β-NaFeO2-type lithium indium sulfide
functional: PBE
remark: without LO-TO splitting
highest-frequency Γ mode without LO–TO splitting: 361 cm^-1
expt.: highest zone-centre phonon = 400.4 cm⁻¹ (single crystal, polarized infrared reflectivity fit)

niobium aluminum boride (NbAlB4) (Pmmm)
functional: PBE+SOC
theoretical energy gap: 0.00 eV

Ga4Sb3Bi (Cm), Cm order with 46% unlike pairs
functional: PBEsol
density ρ: 6.049 g/cm^3
nearest-neighbor distance averaged over all atoms: 2.656 angstrom
cell parameter a: 14.32 angstrom
b lattice parameter: 8.691 angstrom
c lattice constant: 10.39 angstrom
angle β between the conventional lattice vectors a and c: 133.5 deg

beta-NaFeO2-type zinc germanium nitride, -0.5% biaxial strain in the (100) plane
functional: GLLB-SC
theoretical minimum vertical band gap: 2.784 eV
expt.: unstrained ZnGeN2 (Pna21): band gap = 3.2 eV

ordered Sn0.5Si0.5C4 (P1), P1 order with 80% unlike pairs
functional: PBE
remark: doubtful: it includes the strain energy of another functional's geometry
energy relative to the ordered Cm structure: 16.50 meV/atom

ThTi2O6 (C2/m)
functional: MACE-MPA-0 (machine-learned potential)
mean atomic volume: 13.2 Å3/atom
expt.: volume = 12.84 Å³/atom (diffraction)

CdGeS3 (R3m)
functional: PBE+D3(BJ)
mean atomic volume: 19.8 Å3/atom

thallium copper aluminum oxide (TlCuAl2O4) (P-6m2)
functional: SevenNet-l3i5 (machine-learned potential)
lowest optical phonon frequency at Γ (imaginary shown as negative): 27.71 cm^-1

paraelectric lithium tantalate, at 8 GPa
functional: PBEsol
cell parameter a: 5.106 angstrom
c lattice constant: 13.47 angstrom
density ρ: 7.728 g/cm^3
nearest-neighbor distance averaged over all atoms: 1.909 angstrom
smallest first-neighbour distance of lithium: 1.895 angstrom
longest Li bond length in the first coordination shell: 1.895 angstrom
expt.: LiTaO3 (trigonal, R-3c) at ambient pressure: a = 5.22, c = 13.763 Å; LiTaO3 (trigonal, R3c) at ambient pressure: density = 7.454 g/cm³ (298 K, X-ray density)

manganese germanium nitride (MnGeN2) (P3m1), -2% biaxial strain in the (0001) plane
functional: PBEsol
remark: not the ground state
total magnetic moment per atom: 0.53 μB per atom

spinel magnesium scandium selenide (Fd-3m)
functional: PET-MAD-S 1.6+D3(BJ) (machine-learned potential)
mean atomic volume: 24.5 Å3/atom

vanadium aluminum nitride (V3Al2N) (P4132), +3% biaxial strain in the (001) plane, other dimensions held
functional: revPBE
mean density of states in a window of roughly ±0.4 eV centred on EF: 0.662 states/eV per atom

Cu6SnSi (Pmm2), +1.2% uniaxial strain along [010]
functional: PBEsol
longest Cu bond length in the first coordination shell: 3.039 angstrom
mean transverse strain ε_trans: -0.422 %

Hg4Mg2Se3Te3 (P3m1)
functional: r2SCAN
remark: doubtful: it includes the strain energy of another functional's geometry
enthalpy of formation: -0.53 eV atom⁻¹

alpha-cesium antimony chloride (P321), -2.25% biaxial strain in the (11-20) plane, other dimensions held
functional: BLYP
directionally averaged hole effective mass (harmonic mean): 0.962 m_e

AlAs2Ga2P (P3m1), +0.75% biaxial strain in the (11-20) plane
functional: AM05
theoretical energy gap: 0.93 eV

GaSTeTl (Fmmm), at 1 GPa
functional: r2SCAN
mean atomic volume: 25.9 Å3/atom

cesium iron nickel oxide (Cs6FeNiO5) (Cm)
functional: r2SCAN
maximum local spin moment: 3.440 Bohr magnetons

t-zirconium dioxide
functional: r2SCAN
static dielectric constant: 56.5
expt.: static permittivity = 26 (tetragonal, ceramic, 298 K, at 100 kHz)

MnP-type PdSn, -2% biaxial strain in the (100) plane
functional: PBEsol
theoretical energy gap: 0.00 eV
expt.: unstrained PdSn (B31, Pnma): band gap = 0 eV (a metal, no gap)

rubidium strontium iodide (RbSrI3) (Pnma)
functional: RPBE
remark: doubtful
directionally averaged hole effective mass (harmonic mean): 1.099 m_e

tin zinc oxide (SnZnO2) (P4mm)
functional: PBEsol
remark: doubtful
CBM effective mass: 0.32 m_e

indium gallium aluminum arsenide (InGaAlAs3) (Imm2), -1.5% biaxial strain in the (100) plane
functional: PBE+rVV10L
theoretical minimum vertical band gap: 0.297 eV

HfVO4 (P4/mmm), at 9 GPa
functional: PBEsol
mean density of states in a window of roughly ±0.2 eV centred on EF: 0.335 states/eV per atom
spin polarization near the Fermi level: 100 %
maximum local spin moment: 1.066 Bohr magnetons

Ca3Al intermetallic (Fm-3m)
functional: PET-MAD-S 1.6 (machine-learned potential)
mean atomic volume: 31.1 Å3/atom

palladium platinum cobalt oxide (PdPtCo2O4) (C2/m), -3% biaxial strain in the (100) plane
functional: PBEsol
mean atomic volume: 9.6 Å3/atom

ordered Zr0.25Ti0.75Si0.5Ge0.5 (Pm), +1.6% biaxial strain in the (010) plane, other dimensions held
functional: LDA
mean density of states in a window of roughly ±0.2 eV centred on EF: 0.452 states/eV per atom

ordered InTe0.5S0.5 (Fmmm), -1% biaxial strain in the (100) plane
functional: r2SCAN
elastic strain energy: 0.899 meV/atom
average in-plane normal stress (+ tensile, − compressive): -0.453 GPa

scandium gallium aluminum oxide (ScGa2AlO6) (Cm), at 5 GPa
functional: PBE
cell parameter a: 11.18 angstrom
b lattice parameter: 3.022 angstrom
c lattice constant: 6.397 angstrom
density ρ: 4.910 g/cm^3
nearest-neighbor distance averaged over all atoms: 1.902 angstrom
smallest first-neighbour distance of gallium: 1.836 angstrom

cadmium scandium indium oxide (CdScInO4) (R3m)
functional: r2SCAN
CBM effective mass: 0.27 m_e

Ruddlesden-Popper strontium orthostannate (I4/mmm), +1.6% biaxial strain in the (110) plane, other dimensions held
functional: r2SCAN
average in-plane normal stress (+ tensile, − compressive): 4.492 GPa

InSbSe3 (Immm)
functional: PBE
mean density of states in a window of roughly ±0.2 eV centred on EF: 0.358 states/eV per atom